DFT results

1. CdTe: HSE06+D3 computed smallest direct band-gap energy E$_{g}$,dir 1.67 eV, D$_{calc}$ 5.92 g/cc, decomposition energy ΔE$_{d}$ (compound minus competing phases) -249 meV/atom [measured: band gap = 1.49 eV (zincblende, 298 K, direct), density = 5.849 g/cm³]
2. LiInP2Se6 (C2): DFT-HSE06 computed smallest direct band-gap energy E$_{g}$,dir 2.22 eV
3. CsAlTiO$_{4}$ (F$\bar{4}$3m, cubic): DFT-HSE06 computed smallest direct band-gap energy E$_{g}$,dir 6.08 eV
4. SbAsTe3 (R3c): DFT-HSE06 computed smallest direct band-gap energy E$_{g}$,dir 1.35 eV
5. CrZr(BO$_{3}$)$_{2}$ (P$\bar{1}$, triclinic): r2SCAN+U computed smallest direct band-gap energy E$_{g}$,dir 1.42 eV
6. GdO(OH) (P$\bar{4}$2$_{1}$m, tetragonal): DFT-r2SCAN computed smallest direct band-gap energy E$_{g}$,dir 4.87 eV
7. HgIBr (Cmc2$_{1}$, orthorhombic): DFT-HSE06 computed smallest direct band-gap energy E$_{g}$,dir 2.98 eV [measured: HgIBr (alloy, Cmc21): band gap = 2.7 eV (approximate absorption edge from UV-vis diffuse reflectance)]
8. LuSiH$_{4}$Cl$_{3}$ (R$\bar{3}$, rhombohedral): PBE0 computed smallest direct band-gap energy E$_{g}$,dir 7.37 eV, D$_{calc}$ 2.29 g/cc
9. KLuHgF$_{6}$ (Imm2, orthorhombic): DFT-HSE06 computed smallest direct band-gap energy E$_{g}$,dir 5.04 eV
10. MgFe$_{2}$As$_{2}$ (Pmma, orthorhombic): DFT-r2SCAN computed smallest direct band-gap energy E$_{g}$,dir 0.15 eV
11. TlCu$_{2}$VS$_{4}$ (P$\bar{4}$2m, tetragonal): DFT-HSE06 computed smallest direct band-gap energy E$_{g}$,dir 2.16 eV
12. Cu$_{2}$GaAlTe$_{4}$ (I$\bar{4}$, tetragonal): DFT-HSE06 computed smallest direct band-gap energy E$_{g}$,dir 1.66 eV [measured: Cu2GaAlTe4 (alloy, I-42d): band gap = 1.45 eV (nanostructure)]
13. KNiPO$_{4}$ (Pna2$_{1}$, orthorhombic): r2SCAN+U computed smallest direct band-gap energy E$_{g}$,dir 3.55 eV
14. CsAu$_{3}$S$_{2}$ (P6$_{3}$/mmc, hexagonal): HSEsol computed smallest direct band-gap energy E$_{g}$,dir 2.08 eV, computed band gap with SOC 1.92 eV, D$_{calc}$ 6.46 g/cc, decomposition energy ΔE$_{d}$ (compound minus competing phases) 35 meV/atom
15. YAgOSe (P4/nmm, tetragonal): DFT-HSE06 computed smallest direct band-gap energy E$_{g}$,dir 2.01 eV
16. norsethite BaMg(CO$_{3}$)$_{2}$ (R$\bar{3}$m, rhombohedral): DFT-HSE06 computed smallest direct band-gap energy E$_{g}$,dir 6.13 eV, D$_{calc}$ 3.82 g/cc, decomposition energy ΔE$_{d}$ (compound minus competing phases) 5 meV/atom [measured: BaMg(CO3)2 (norsethite): density = 3.838 g/cm³ (298 K, X-ray cell volume)]
17. TlInS$_{2}$-III (P6$_{3}$/mmc, hexagonal): DFT-HSE06 computed smallest direct band-gap energy E$_{g}$,dir 1.98 eV [measured: TlInS2 (layered, C2/c): smallest direct gap = 2.58 eV (10 K, absorption and reflection spectroscopy)]
18. LiYSiSe$_{4}$ (Pnma, orthorhombic): r2SCAN+rVV10 computed smallest direct band-gap energy E$_{g}$,dir 1.98 eV
19. LiS (I4/mcm, tetragonal): DFT-HSE06 computed smallest direct band-gap energy E$_{g}$,dir 3.37 eV, D$_{calc}$ 1.57 g/cc, decomposition energy ΔE$_{d}$ (compound minus competing phases) 136 meV/atom
20. spinel Ni$_{2}$GeO$_{4}$: DFT-r2SCAN computed smallest direct band-gap energy E$_{g}$,dir 2.36 eV
21. CsKSr$_{2}$Cl$_{6}$ (Pmc2$_{1}$, orthorhombic): r2SCAN+rVV10 computed smallest direct band-gap energy E$_{g}$,dir 6.01 eV
22. BiSbO$_{3}$ (R$\bar{3}$, rhombohedral): DFT-HSE06 computed smallest direct band-gap energy E$_{g}$,dir 3.62 eV
23. K2CuCl4 (I4/mmm): DFT-r2SCAN computed smallest direct band-gap energy E$_{g}$,dir 1.35 eV
24. MgAlH4(BH4) (P2): DFT-HSE06 computed smallest direct band-gap energy E$_{g}$,dir 4.91 eV
25. Cs$_{3}$CoO$_{4}$ (C2/m, monoclinic): r2SCAN+U computed smallest direct band-gap energy E$_{g}$,dir 0.79 eV
26. AlSiCN (P3m1): DFT-HSE06 computed smallest direct band-gap energy E$_{g}$,dir 4.92 eV
27. ZrI2Cl (Pmm2): DFT-HSE06 computed smallest direct band-gap energy E$_{g}$,dir 0.58 eV
28. OsOBr (P2/c): r2SCAN+rVV10 computed smallest direct band-gap energy E$_{g}$,dir 0.24 eV
29. LiAg2BiNiO5 (C2/m): r2SCAN+U computed smallest direct band-gap energy E$_{g}$,dir 0.28 eV
30. RbPaS3 (P63/mmc): r2SCAN+rVV10 computed smallest direct band-gap energy E$_{g}$,dir 1.34 eV
31. Sr$_{4}$SiI$_{3}$Br (C2/m, monoclinic): DFT-HSE06 computed smallest direct band-gap energy E$_{g}$,dir 0.82 eV
32. delta-UO$_{3}$: DFT-HSE06 computed smallest direct band-gap energy E$_{g}$,dir 3.65 eV, D$_{calc}$ 6.85 g/cc [measured: density = 6.67 g/cm³ (δ, X-ray); UO3 (P21): band gap = 2.17 eV (experimental value quoted from Idriss)]